| Compound | Space group | Functional | Volume [A^3/atom] | measured |
|---|---|---|---|---|
| TiSSe | P3m1 | r2SCAN+D3(BJ) | 20.4 | - |
| rock-salt SnS | Fm$\bar{3}$m, No. 225 | DFT (LDA) | 22.9 | volume = 24.39 Å³/atom (diffraction) |
| Mg$_{3}$Zn$_{2}$CdTe$_{6}$ | P31m, No. 157 | DFT-r2SCAN | 32.2 | - |
| Si$_{6}$Ge$_{2}$CSn$_{3}$ | Cm, No. 8 | rev-vdW-DF2 | 22.5 | - |